Simulation summary

crystal; space group; case; method; modulus of rigidity (G) [GPa]; Young's modulus [GPa]; experimental value
triclinic NbSi₂₃O₄₈; P1, #1; -; r2SCAN; 38; 85; -
hexagonal NaBr (sodium bromide); P6₃/mmc, #194; -; r2SCAN; 4; 12; NaBr (Fm-3m): shear modulus 11.6 GPa, Young's modulus 29 GPa
orthorhombic Hf₂₄MnSi₁₅; Imm2, #44; -; PBEsol; 100; 245; -
monoclinic Cu₆Zn₅Ge; P2/m, #10; -; r2SCAN+rVV10; 34; 94; -
monoclinic SbB₃O₆; C2, #5; -; r2SCAN; 40; 97; -
cubic Eu₂HgTl; Fm-3m, #225; -; r2SCAN+rVV10; 21; 55; -
tetragonal VNi₈; I4/mmm, #139; -; PBEsol; 103; 270; -
monoclinic AcVO₄; P2₁/c, #14; -; r2SCAN+U; 41; 109; -
orthorhombic La₂Pd₃Al₂; Cmcm, #63; -; r2SCAN; 19; 53; -
AlB2-type tantalum diboride; P6/mmm, #191; -; PBEsol; 215; 527; shear modulus 228 GPa (powder), Young's modulus 478 GPa (ceramic, 298 K, extrapolated to zero porosity)
tetragonal AcAu₂Cd₄; P4₂/mnm, #136; -; r2SCAN; 20; 56; -
MgNi2; Fd-3m; -; r2SCAN+rVV10; 74; 188; -
Gd2S3-type scandium oxide; -; spin-restricted; r2SCAN; 76; 200; Sc2O3 (Ia-3): shear modulus 90.52 GPa (sonic resonance), Young's modulus 227.6 GPa (sonic resonance)
monoclinic La₄Ti₅Si₄O₂₂; C2/m, #12; -; r2SCAN+U; 73; 188; -
monoclinic HgWO₄ (mercury tungstate); C2/c, #15; -; r2SCAN; 36; 94; -
cubic AcVO₃; Pm-3m, #221; -; r2SCAN; 103; 263; -
rhombohedral Y₂ReAl₃; R-3m, #166; -; r2SCAN+rVV10; 69; 172; -
monoclinic CaLaMnNbO₆; Pc, #7; -; r2SCAN; 64; 169; -
monoclinic Sc₆S₅; C2/m, #12; -; r2SCAN; 52; 133; -
tetragonal FeIr₃; I4/mmm, #139; -; r2SCAN; 167; 425; -
orthorhombic Y₂Co₂Zn; Immm, #71; -; r2SCAN; 31; 84; -
monoclinic Gd₇LuGa₈O₂₄; Cm, #8; -; r2SCAN; 91; 236; -
CaLa5S8; I-4; -; r2SCAN+rVV10; 37; 95; -
orthorhombic NbNi₂Ir; Cmcm, #63; -; r2SCAN; 105; 278; -
olivine-type Mn₂GeSe₄; -; -; r2SCAN+rVV10; 25; 65; -
tetragonal Cs₂HgPtBr₆; I4/mmm, #139; -; r2SCAN+rVV10; 9; 24; -
Sc4GaTe3; P2/c; -; r2SCAN; 39; 97; -
monoclinic BaMn₂O₄; P2₁/c, #14; -; r2SCAN+rVV10; 47; 122; -
cubic Ni₇Zn₆Ge₂; Fd-3m, #227; -; r2SCAN; 58; 155; -
KAu2Cd3; C2/m; -; r2SCAN; 8; 23; -
hexagonal NbCrSi; P-62m, #189; -; r2SCAN; 113; 279; -
hexagonal Lu₃TlC₂; P6₃/mmc, #194; -; r2SCAN; 36; 93; -